Simulation summary

Q: What does r2SCAN+SOC give for the (010) surface of ZrPdGe (space group P21/m) (3.9 Å film)?
A: The ionization potential is 4.56 eV.

Task: estimate the r²SCAN result for neutral N at an interstitial site in Si1 Ti1 Zr1 (space group P4/nmm) (24-site supercell).
Answer: DOS within ~0.4 eV of E$_F$ 0.646 states/eV per atom

Q: What does mBJ give for Sc2 Se4 Zn1 (space group Fd$\bar{3}$m)?
A: The electron band mass is 0.33 m_e.

Task: estimate the PET-OMat-S (machine-learned potential) result for Ni1 O2 Sb1 (space group C222$_1$).
Answer: lowest Γ-point phonon frequency excluding acoustic modes (imaginary reported as negative) 91.78 1/cm

Q: What does vdW-DF-cx give for a neutral Ag-on-Rh antisite defect in Ag1 Rh2 Zn3 (space group P4/mmm) (24-site supercell)?
A: The DOS within ~0.4 eV of E$_F$ is 0.286 states/eV per atom.

Task: estimate the HSE06 result for the (100) surface of Ir1 La4 Ru1 (space group Cmmm) (9.4 Å thick film).
Answer: DOS within ~0.2 eV of E$_F$ 0.517 states/eV per atom

Task: estimate the LDA result for a neutral Mg-site vacancy (14-fold site) in Ca1 Cu6 Mg6 (space group P6/mmm) (39-site supercell).
Answer: DOS within ~0.4 eV of E$_F$ 0.406 states/eV per atom

Q: What does GGA-PBEsol give for a neutral Se-on-Au antisite defect (6-fold site) in Au1 O1 Sc1 Se1 (space group P2$_1$) (32-site supercell) (remark: doubtful: the cell, or its vacuum, may be too small for this result)?
A: The average outward relaxation of the first-neighbor shell around the defect is 0.163 Å and the maximum host-atom displacement Δr$_{max}$ is 0.267 Å.

Q: What does r²SCAN give for Ca2 Co1 Ge4 Ru3 (space group P$\bar{4}$m2)?
A: The lattice parameter along the a axis is 4.162 Å and the unit cell dimension c is 10.14 Å.

Task: estimate the TM result for the (100) surface of Ga1 In5 Sb6 (space group C2) (6.8 Å thick film).
Answer: ionization potential 4.67 eV

Q: What does HSE06 give for the (001) surface of Al2 O5 V1 (space group Cmcm) (9.6 Å thick film)?
A: The largest single-site spin moment (m$_{max}$) is 0.792 μ_B.

Q: What does LDA (VWN) give for Ag4TeSe2S3 (space group C2/m)?
A: The DOS within ~0.4 eV of E$_F$ is 0.478 states/eV per atom.

Task: estimate the r²SCAN result for omega-Ta.
Answer: average volume per atom 18.5 Å³/atom
In the lab, Ta (P-421m) shows a volume of 18.41 Å³/atom (diffraction).

Q: What does rev-vdW-DF2 give for Au1 Sn1 Sr1 Zn2 (space group I4mm)?
A: The DOS within ~0.4 eV of E$_F$ is 0.378 states/eV per atom.

Q: What does Hartree-Fock give for a neutral Fe-site vacancy in Ca1 Fe1 O5 Sb1 (space group C2/c) (32-site supercell) (remark: doubtful)?
A: The calculated largest gap near E$_F$ is 8.651 eV.

Q: What does HSE06 give for the (100) surface of Ag1 Ba1 F1 S1 (space group P4/nmm) (16.8 Å thick film)?
A: The calculated lowest direct bandgap is 2.371 eV.

Task: estimate the r²SCAN result for Co on the Ge site in Ge3 Ti5 (space group P6$_3$/mcm) (1/12 substitution).
Answer: substitutional energy 1.98 eV

Q: What does r²SCAN give for the (001) surface of SrCrO4 (space group I41/a) (12.3 Å film)?
A: The conduction band minimum below the vacuum level is 4.60 eV.

Task: estimate the HSE06 result for Ag7 Al4 Hg1 (space group P1) (near pair).
Answer: DOS within ~0.4 eV of E$_F$ 0.224 states/eV per atom

Task: estimate the r²SCAN result for Br1 Cs2 F2 I3 Ru1 (space group Fmm2).
Answer: largest single-site spin moment (m$_{max}$) 1.663 μ_B

Q: What does LDA give for Al2 Ca3 Tl4 (space group C2/m)?
A: The DOS within ~0.4 eV of E$_F$ is 0.410 states/eV per atom.

Task: estimate the rMS-RPBEl result for Ti7VMo4Co4 (space group Fd-3m) (far pair).
Answer: DOS within ~0.4 eV of E$_F$ 0.762 states/eV per atom

Task: estimate the LDA result for Ga on the Zn site in ordered Mg$_{0.75}$Zn$_{0.25}$O (space group Imm2) (1/4 substitution) (remark: doubtful: it includes the strain energy of another functional's geometry).
Answer: substitutional energy 0.59 eV

Task: estimate the GGA-PBEsol result for a neutral Sc-site vacancy in Ag2 Ga1 S4 Sc1 (space group I$\bar{4}$) (relative to the pure elements, supercell of 32 atoms).
Answer: formation energy 6.80 eV